Simulation summary

compound; space group; system; theory; remark; result; experiment
trigonal Nb2W3Co4; P-3m1, no. 164; -; DFT-PBEsol; doubtful: this method may have relaxed the cell to another structure than the given one; "density of electronic states g(E) within roughly 0.2 eV on either side of the Fermi level 1.177 states/eV per atom; spin polarisation of the electronic states near the Fermi level 0.22 %; largest local spin magnetic moment μ_spin 1.163 μB"; -
hexagonal MnCoGe; P63/mmc; -3% uniaxial strain along [11-20]; SevenNet-0 (machine-learned potential); -; lowest zone-center optical phonon frequency (negative if imaginary) -89.21 cm-1; -
AlB2-type ScB2; P6/mmm; -1.5% uniaxial strain along [0001]; DFT-PBEsol; -; lowest zone-center optical phonon frequency (negative if imaginary) 440.9 cm-1; -
SrSe3; P-421m; -; hybrid DFT (HSE06); -; formation energy -1.07 eV per atom; -
rhombohedral Sb2Se2Te; R-3m, no. 166; -; PET-OMat-S+D3(BJ) (machine-learned potential); without LO-TO splitting; highest-frequency Γ mode without LO–TO splitting 178 cm-1; -
tetragonal RbNaMg2P2; P4mm, no. 99; -; DFT-PBEsol; -; Debye temperature (elastic) 288.5 K; -
trigonal CsKSeF6; P312, no. 149; -; DFT-PBEsol; -; theoretical E_g 4.57 eV; -
γ-H4NBr; -; ε_[100] = +1.5%, uniaxial; r2SCAN+D3(BJ); -; volume 10.9 Å3/atom; unstrained H4NBr (P4/nmm): volume = 11.70 Å³/atom (diffraction)